Computed values

NaSmS₂ (P3̄m1); HSE06 (remark: 4f levels left out); calculated Eg (direct) 3.56 eV
UOs (Pmma); r2SCAN; magnetization M 0.0 μB/atom
MoFeB (Pnma), treated as non-magnetic; PBE; enthalpy of formation -0.4 eV per atom
vacancy-ordered double perovskite Cs2PtBr6 (Fm-3m); rev-vdW-DF2; calculated VBM–CBM gap 1.1 eV [observed: optical gap 1.88 eV (powder)]
PrLuTe3 (Cmcm); PBE (remark: 4f levels left out); calculated Eg (direct) 0.48 eV
La₄ThP₃S₂ (I4/mmm); r2SCAN; enthalpy of formation -2.1 eV per atom
Na₅Rh₂OsO₈ (C2/m); r2SCAN; ρ 6.05 g/cc; cohesive energy per atom 4.36 eV per atom
Sr4PbFe3O12 (Im-3); PBE; site magnetic moment (max.) 2.90 μB; Js 0.55 T; unsigned degree of spin polarisation at EF 86 %; E(lowest non-FM order) − E(FM) 45 meV per magnetic atom
NdMg₅Cu₂ (Cmcm); r2SCAN; enthalpy of formation -0.1 eV per atom
Ce₄NiPbSb₃ (Immm); r2SCAN; calculated VBM–CBM gap 0.0 eV
LaTe2S (Cmcm); rev-vdW-DF2; enthalpy of formation -1.3 eV per atom
LaMn₂SiN (Cmcm); r2SCAN; calculated Eg (direct) 0.21 eV
La₂MoO₆ (Ccce); r2SCAN+rVV10; ρ 5.85 g/cc; energy relative to competing phases -51 meV/atom; cohesive energy per atom 6.73 eV per atom
Fe₄O₅ (Cmcm); r2SCAN+U; ρ 5.55 g/cc; energy relative to competing phases 67 meV/atom
LiOCN (I4̄); r2SCAN; volume 12 Å³/atom
K₂Ti₆O₁₃ (C2/m); r2SCAN+rVV10; magnetization M 0.0 μB/atom
CoFe₂O₂F₄ (P4₂/mnm); a study of an altermagnet's splitting in HSE06 (with r2SCAN's k-mesh correction); HSE06 mean altermagnetic band splitting 0.104 eV
tetragonal PbO; r2SCAN+rVV10; B0 34 GPa [observed: bulk modulus 23.1 GPa (powder, high-pressure X-ray diffraction)]
FeVSiO₅ (C2/c); PBE+U; enthalpy of formation -2.5 eV per atom
CaB₃C (P4/mbm); r2SCAN; magnetization M 0.0 μB/atom
HgAl(CO₃)₂ (R3̄); r2SCAN; calculated Eg (direct) 0.66 eV
CoGaAl2O6 (R3); r2SCAN+U; shear elastic modulus 145 GPa; E-modulus 365 GPa
NbBO₄ (I4₁/amd); HSE06; enthalpy of formation -2.7 eV per atom
TiCl2 (Fd-3m); r2SCAN+U+rVV10; maximal altermagnetic spin-splitting energy 0.18 eV; mean altermagnetic band splitting 0.028 eV; energy by which the lowest altermagnetic ordering is favored over its best non-AM competitor 1.4 meV per magnetic atom